Calculated properties

We ran vdW-DF3-opt1 on trigonal Nb2WSi3C6 in P3m1, #156 and found that its cell volume per atom is 12.0 Å^3/atom.
When Cd4Co in Ibam is calculated with r²SCAN (remark: doubtful), the cell volume per atom is 19.9 Å^3/atom.
When rhombohedral In6AlP5Sb2 in R3m, #160 ((0001)-plane biaxial strain: -2.4%) is calculated with r²SCAN, the cell volume per atom is 26.5 Å^3/atom.
We ran SevenNet-0 (machine-learned potential) on Fe9Co2Pd in P4/mmm and found that its cell volume per atom is 12.1 Å^3/atom.
When tetragonal Sr2Pd4As3Pb in P-4m2, #115 is calculated with r²SCAN, the cell volume per atom is 21.2 Å^3/atom.
When rhombohedral ZnSe (zinc monoselenide) in R3m, #160 is calculated with PET-OMat-S (machine-learned potential), the cell volume per atom is 23.6 Å^3/atom. Measurements on ZnSe (F-43m) find a volume of 22.76 Å³/atom (diffraction).
We ran r²SCAN on LuCu2Si in Cmcm (-1% biaxial strain in the (100) plane) and found that its cell volume per atom is 15.3 Å^3/atom.
When rhombohedral Li4CuBr5 in R3m, #160 (+2% uniaxial strain parallel to [11-20]) is calculated with PET-MAD-S 1.6 (machine-learned potential), the cell volume per atom is 24.4 Å^3/atom.
When triclinic C10H12N2O8S2 in P-1, #2 is calculated with r2SCAN+D3(BJ), the cell volume per atom is 10.1 Å^3/atom. As measured, it has a volume of 10.53 Å³/atom (diffraction).
We ran PET-OMat-S (machine-learned potential) on orthorhombic Ag2Al in Pmmn, #59 ((001)-plane biaxial strain: -1%) and found that its cell volume per atom is 17.0 Å^3/atom.
We ran r²SCAN on In2Bi3Sb in P-6m2 (-3% uniaxial strain along [0001]) (remark: doubtful: the k-mesh, or the interpolation on it, may be too coarse) and found that its cell volume per atom is 29.9 Å^3/atom.
We ran PET-OMat-S (machine-learned potential) on cubic Mg6MnO8 in Fm-3m, #225 (+1% uniaxial strain parallel to [001]) and found that its cell volume per atom is 10.2 Å^3/atom.
When rhombohedral Ru3Ir2Ni2 in R-3m, #166 is calculated with PBEsol, the cell volume per atom is 12.9 Å^3/atom.
We ran N12 on orthorhombic TaV2Cr4Mo in Pmmm, #47 and found that its cell volume per atom is 12.9 Å^3/atom.
We ran PBEsol on hexagonal Hf3AuCu2Zn3 in P-62m, #189 and found that its cell volume per atom is 16.1 Å^3/atom.
We ran MACE-MPA-0 (machine-learned potential) on rhombohedral ordered Cd0.25Hg0.75S0.5Te0.5 in R3m, #160 (+2% uniaxial strain parallel to [1-100]) and found that its cell volume per atom is 32.2 Å^3/atom.
When HfNi4S4 in I-42m (-0.5% biaxial strain in the (110) plane) is calculated with PBEsol, the cell volume per atom is 16.0 Å^3/atom.
When tetragonal NbW2Re4 in I4mm, #107 is calculated with PBEsol, the cell volume per atom is 15.3 Å^3/atom.
We ran PBEsol on monoclinic Ta5Au in C2/m, #12 and found that its cell volume per atom is 17.5 Å^3/atom.
When triclinic CF5NS2 in P-1, #2 is calculated with rev-vdW-DF2 (remark: doubtful: two programs disagree under rev-vdW-DF2), the cell volume per atom is 14.7 Å^3/atom. Measurements on it find a volume of 15.72 Å³/atom (diffraction).
We ran rVV10 on trigonal TiSn3SSe7 in P3m1, #156 ((0001)-plane biaxial strain: +0.75%) and found that its cell volume per atom is 25.8 Å^3/atom.
When tetragonal ordered CsSrP0.5As0.5 in P4mm, #99 is calculated with PET-OMAD-S (machine-learned potential), the cell volume per atom is 38.6 Å^3/atom.
When rhombohedral Au2CuSn4 in R-3m, #166 is calculated with r²SCAN, the cell volume per atom is 22.7 Å^3/atom.
When monoclinic ordered Cd0.4Hg0.6S0.4Se0.6 in Cm, #8 ((100)-plane biaxial strain: -3.6%) is calculated with N12, the cell volume per atom is 26.6 Å^3/atom.